formula, space group, functional, result, measured
YInO3, P63cm, GW (G0W0@r2SCAN), computed bandgap 4.00 eV, "band gap = 3.8 eV (powder, diffuse reflectance edge)"
K2Cr2NpS6, "C2/m, monoclinic", r²SCAN, formation enthalpy -1.47 eV per atom, -
Y2Sc3Pt2, "C2/m, monoclinic", r²SCAN, DOS at E_F with SOC 0.96 per eV per atom; cohesion energy calculated with SO coupling 5.20 eV per atom, -
C18H12N4O4, "P-1, triclinic", r2SCAN+rVV10 shifted to the HSE06 gap, zero-frequency electronic refractive index 1.87; high-frequency relative permittivity 3.49; refractive index at 589 nm 1.93; long-wavelength refractive-index anisotropy 0.626; optical anisotropy Δn (589 nm) 0.716; Abbe number V_d 17, -
MoFe2P12, "Pbcn, orthorhombic", r²SCAN, hole effective mass along the c axis 0.86 m_e; hole effective mass along the b axis 2.2 m_e; a-axis hole effective mass 2.6 m_e, -
Ti4Co2Ni3, "C2/m, monoclinic", r²SCAN, mean atomic volume 13.0 Å^3/atom, -
La4SiAsTe2, "P2/m, monoclinic", r2SCAN+rVV10, mean atomic volume 31.9 Å^3/atom, -
La4PtTeSe2, "P2/m, monoclinic", r2SCAN+rVV10, reflection dip wavelength λ_dip 570 nm; reflectivity at the bottom of the spectral dip 16 %, -